Calculated properties

PBEsol run on ordered Ga0.75Al0.25N (#215), -1% uniaxial deformation along [111] (remark: without LO-TO splitting) finished: highest optical phonon frequency at Γ = 700 cm^-1
LDA run on ordered MoSe1.5Te0.5 (#156), +2.4% equibiaxial strain in (0001) finished: calculated band-gap energy = 0.4 eV; vs expt.: MoSe1.5Te0.5 (alloy, P63/mmc): optical gap = 1.42 eV (1 layer, photoluminescence peak)
PBEsol run on gamma′-CFe4 (#221) finished: net magnetization = 1.6 μB/atom
PBE run on C5Hf2Si3 (#160), +3% equibiaxial strain in (0001) finished: average volume per atom = 13 Å³ per atom
PBE+rVV10L run on Cu2MgS4Sn (#164) finished: mean density of states in a window of roughly ±0.2 eV centred on E_F = 0.645 states/eV per atom
rSCAN run on Ga5N6Y (#164) finished: calculated band-gap energy = 1.0 eV
PBEsol run on NiRu3 (#187), +3% equibiaxial strain in (0001) finished: average volume per atom = 13 Å³ per atom
PBE+D3(BJ) run on AlAsGaSb (#160) (remark: without LO-TO splitting) finished: highest optical phonon frequency at Γ = 360 cm^-1